DFT results

compound & space group & system & functional & remark & result & measured \\
\hline
bare Si(001)-2×1 surface & - & reaction SiH2I2(g) → SiH2I* + I* (dissociative adsorption; the two halves go to neighbouring atoms of two dimers in one row) at whichever two nearby dimer atoms give the lowest path (bare Si and bare Si), lateral cell area of 2.36 nm² & r²SCAN+rVV10 & not checked against measurements; a state with two lone dangling bonds may have a lower, spin-polarized form & reaction energy (from the separated reactants to the product) -2.92 eV & - \\
gas-phase electron-impact dissociative ionization SnCl3Br + e⁻ → Cl⁺ + SnCl2Br + 2e⁻ & - & - & r²SCAN-D4//ωB97X-D3(BJ) & not checked against measurements & thermochemical threshold energy at 0 K 16.46 eV & - \\
added Ir atom in a-SiN:H (H content 20 at.%) & - & most stable site in each amorphous cell, cell-averaged & DD-PBE0 on r²SCAN geometries & not checked against measurements; the glass is a bond-switching model & transition level above valence band (+3/+1) 1.06 eV; transition level above valence band (+1/-1) 2.87 eV & - \\
low quartz (silica) & - & hafnium–hydrogen defect pair (Hf_Si–H_i), charge 0, spin 1/2, about C1 symmetry, nucleus: O with 2 Si at 1.61 Å, 2.53 Å from the atom with the most spin & DFT-HSE06 & this charge is never the stable one & net p spin on the atom (in its PAW sphere) 0.012 electrons & - \\
clean C54-TiSi2(001) surface & - & reaction Mo(cht)(CO)3 → Mo(cht)(CO)2* + CO* (Mo(cht)(CO)3 = tricarbonyl(cycloheptatriene)molybdenum), 10 Pa gas pressure, 1.57 nm² cell & transition-state theory on rev-vdW-DF2//r²SCAN+rVV10 & this method missed its lab check on sticking probabilities; a lower, reacted state exists; a structure isn't fully relaxed; includes a rearrangement of the surface; its electronic state is in doubt; other bonds change too; the adsorbed molecule has a nearly broken bond; the product can fall back, so it assumes a further step that takes 1 s; the slab has a lower form & log10 of the net rate per site in s⁻¹, ignoring competing reactions (150 °C) 1.3; log10 of the net rate per site in s⁻¹, ignoring competing reactions (250 °C) 1.1; log10 of the net rate per site in s⁻¹, ignoring competing reactions (350 °C) 1.0; log10 of the net rate per site in s⁻¹, ignoring competing reactions (450 °C) 0.9 & - \\
amorphous Si3N4 with 4.3 NH2 and 4.3 NH per nm² & - & reaction MeSO3H → CH3SO3* + H* (MeSO3H = methanesulfonic acid), 1.16 nm² cell, gas at 10 Pa & transition-state theory on optB88-vdW//r²SCAN+rVV10 & r2SCAN+rVV10 missed its lab check on sticking probabilities; its edge-sharing tetrahedra may be unusually reactive; no saddle was found; one patch of a glass that a learned potential made; the slab has a lower form & log10 of the forward rate per site in s⁻¹, ignoring the reverse reaction (250 °C) 4.4 & - \\
Al3Sc & Pm-3m & free-standing 3.07 nm thick (111) film, 13 atomic layers, with 3.5 N atoms/nm² adsorbed in an ordered layer on the top face, 300 K, current along [10-1] & PBEsol on rescaled r²SCAN geometries & not checked against measurements & ballistic conductance per width 14.1 G₀/nm; ballistic conductance per cross-sectional area 0.357 ×10¹⁵ S/m²; ratio to the bulk's ballistic conductance per area 0.620; ratio to the bulk's conductivity (at the same constant relaxation time) 0.394; ratio to the clean film's ballistic conductance (along the same crystal direction) 0.937 & - \\
the reaction Rh(acac)(CO)2* → Rh(acac)(CO)* + CO* on Al/Rh-terminated RhAl(110) & - & acac: acetylacetonate & harmonic transition-state theory on optB88-vdW//rev-vdW-DF2 & the same calculation in rev-vdW-DF2 missed its lab check on barriers & log10 of the forward rate constant in s⁻¹ (200 °C) 9.2; log10 of the forward rate constant in s⁻¹ (300 °C) 10.1; log10 of the forward rate constant in s⁻¹ (400 °C) 10.7; log10 of the backward rate constant in s⁻¹ (300 °C, per site at unit coverages) 2.2; log10 of the reaction probability per collision from the gas (300 °C) 0.0 & - \\
cubic silver(100) & Fm-3m & relaxed 1×1 slab, 16.4 Å thick, cleaved across a 2.05 Å interlayer gap & DFT-r2SCAN & - & work function 4.21 eV & work function = 4.43 eV (fcc, (100) face, UPS) \\
orthorhombic Ca2In & Pnma & r2SCAN-optimized geometry with lattice parameters b < a < c & LAK & - & mean Fermi velocity 3.24 ×10⁵ m/s & - \\
interstitially incorporated O2 molecule in amorphous-phase Ga2O3 & - & cavity-adjacent position occupied in the 0 charge state by spin-triplet O2, both O atoms uncoordinated by metal & DD-PBE0 & a learned potential made the glass; not checked against measurements, and a related check on crystals missed; one site in one model & effective correlation energy U -0.58 eV & - \\
low-density a-InGaZnO4 (ρ = 5.53 g/cm³) & - & O atom (bonded to 2 Ga and 1 Zn at 1.78 to 2.01 Å), pristine structure from quench run 5 & r²SCAN with semicore states & such values missed their lab check; a learned potential made the glass & quadrupole coupling C_Q of ¹⁷O 5.60 MHz & - \\
amorphous In-Ga oxide (In:Ga = 2:1) & - & In atom (neighbours O at 2.06, 2.08, 2.15, 2.20, 2.25 and 2.57 Å; nearest metal In at 3.13 Å), defect-free, quenched sample 1 & r²SCAN ΔSCF & not checked against measurements; a learned potential made the glass & core-level In 3d binding-energy shift (relative to its element's mean in the defect-free film) -0.05 eV & - \\
gas-phase ion-pair dissociation e⁻ + SiH3O → SiH3⁺ + O⁻ + e⁻ & - & parent molecule: siloxy radical & r²SCAN-D4//ωB97X-D3(BJ) & not checked against measurements & thermochemical threshold energy at 0 K 11.46 eV & - \\
clean (010)-oriented NiSi surface (Pnma convention, b shorter than a and c) & - & Si atom (bonded to 3 N, and to Ni of the surface) of intact adsorbed SiH(NMe2)3, at a coverage of 0.89/nm² & PBEsol ΔSCF on r²SCAN+rVV10 geometries & its lab check passed, but had no case like this; the thin slab distorts; the surface is metastable, as it has a lower form; at best metastable, as a reacted form is lower & core-level Si 2p3/2 binding energy (from the Fermi level, calibrated to one measured line) 101.41 eV; core-level Si 2p3/2 binding-energy shift (relative to the substrate's own line) 1.64 eV & - \\
carbon–bromine neutral-atom pair in isolation & - & ΔE = E_pair − ΣE_atom, lowest electronic state identified & scalar-relativistic MP2 & not checked against measurements & interaction energy (0.4 Å apart) 875.5 eV; interaction energy (0.45 Å apart) 629.3 eV; interaction energy (0.5 Å apart) 463.4 eV; interaction energy (0.6 Å apart) 268.1 eV; interaction energy (0.7 Å apart) 165.4 eV; interaction energy (0.8 Å apart) 103.4 eV & - \\